First-principles data

1. rhodium, Pd at a substitutional site (Pd_Rh), sublattice concentration 1/27: PBEsol unit-cell edge length a 3.783 Å, average distance from the dopant site to its 12 nearest neighbors 2.694 Å, ΔV/V (per-atom volumes) 0.286 %
2. Fe3CoB4 (space group Pm), P substituting for B (site 3 of 4), 12.5% P: PBE unit-cell edge length a 3.994 Å, lattice parameter b 3.054 Å, unit-cell edge length c 5.420 Å, average distance from the dopant site to its 2 nearest neighbors 1.987 Å, ΔV/V (per-atom volumes) 4.417 %
3. β-silicon nitride: PBE unit-cell edge length a 7.663 Å, unit-cell edge length c 2.927 Å [expt.: a = 7.586, c = 2.902 Å (β)]
4. SnPbTe₂ (space group R-3m), Se dopant on a Te site (Se_Te), sublattice concentration 1/14: PBEsol unit-cell edge length a 4.485 Å, unit-cell edge length c 21.99 Å, average distance from the dopant site to its 6 nearest neighbors 3.070 Å, ΔV/V (per-atom volumes) -1.084 %
5. YNbO4 (space group P2/c), H substituting for O (4-fold site), 1 in 16: PBE unit-cell edge length a 5.133 Å, lattice parameter b 5.486 Å, unit-cell edge length c 5.344 Å, avg. dopant–NN distance 1.948 Å, ΔV/V (per-atom volumes) 0.031 %
6. wurtzite magnesium telluride: r²SCAN unit-cell edge length a 4.573 Å, unit-cell edge length c 7.451 Å, mass density 3.739 g/cm3, mean distance to the closest neighbouring atom 2.797 Å, shortest nearest-neighbor distance 2.797 Å [expt.: a = 4.53, c = 7.35 Å (wurtzite), density 3.85 g/cm³ (wurtzite)]
7. In₄PAs₃ (space group P-4m2), Cd dopant on an In site (Cd_In) (next to 2 As and 2 P), sublattice concentration 1/16: PBEsol unit-cell edge length a 4.252 Å, unit-cell edge length c 12.13 Å, average distance from the dopant site to its 4 nearest neighbors 2.586 Å, ΔV/V (per-atom volumes) -0.405 %
8. yttrium phosphide (space group Fm-3m): PBEsol unit-cell edge length a 5.600 Å, mass density 4.533 g/cm3, mean distance to the closest neighbouring atom 2.800 Å, shortest nearest-neighbor distance 2.800 Å [expt.: a = 5.661 Å (X-ray diffraction), density 4.32 g/cm³ (X-ray)]
9. GeBiSb₃Se₇ (space group P3m1), Sn dopant on a Sb site (Sn_Sb) (site 2 of 3), sublattice concentration 1/12: r2SCAN+rVV10 unit-cell edge length a 4.035 Å, unit-cell edge length c 22.54 Å, average distance from the dopant site to its 6 nearest neighbors 2.897 Å, ΔV/V (per-atom volumes) -0.528 %
10. Ge₃Si₂C (space group P3m1), Ga dopant on a Si site (Ga_Si) (next to 4 Ge), sublattice concentration 1/8: r²SCAN unit-cell edge length a 3.667 Å, unit-cell edge length c 9.279 Å, average distance from the dopant site to its 4 nearest neighbors 2.349 Å, ΔV/V (per-atom volumes) 0.008 %
11. Cd₂HgSSe₂ (space group Imm2), Sb dopant on a Hg site (Sb_Hg), sublattice concentration 1/5: PBEsol unit-cell edge length a 4.256 Å, lattice parameter b 4.360 Å, unit-cell edge length c 17.77 Å, average distance from the dopant site to its 4 nearest neighbors 2.728 Å, ΔV/V (per-atom volumes) 1.165 %
12. EuCo₂Si₂ (space group I4/mmm): PBE unit-cell edge length a 3.915 Å, unit-cell edge length c 10.04 Å, mass density 7.038 g/cm3, mean distance to the closest neighbouring atom 2.439 Å, shortest nearest-neighbor distance 2.280 Å [expt.: a = 3.913, c = 9.825 Å (30 K, synchrotron powder diffraction)]
13. monoclinic hafnium oxide (space group P2₁/c): r²SCAN unit-cell edge length a 5.093 Å, lattice parameter b 5.159 Å, unit-cell edge length c 5.269 Å, β (conventional cell) 99.48 deg [expt.: a = 5.116, b = 5.172, c = 5.295 Å (on the paper's own axes)]
14. Ti₂ZrCN₂ (space group I4/mmm), Fe dopant on a Ti site (Fe_Ti), sublattice concentration 1/10: PBEsol unit-cell edge length a 3.123 Å, unit-cell edge length c 12.94 Å, average distance from the dopant site to its 6 nearest neighbors 2.244 Å, ΔV/V (per-atom volumes) 0.056 %
15. indium bismuthide (space group P6₃/mmc): PBE unit-cell edge length a 4.333 Å, unit-cell edge length c 7.841 Å, mass density 8.435 g/cm3, mean distance to the closest neighbouring atom 3.178 Å, shortest nearest-neighbor distance 3.178 Å
16. orthorhombic barium titanate: PBE unit-cell edge length a 3.973 Å, lattice parameter b 5.784 Å, unit-cell edge length c 5.834 Å [expt.: a = 3.99, b = 5.669, c = 5.682 Å (diffraction, on the paper's own axes)]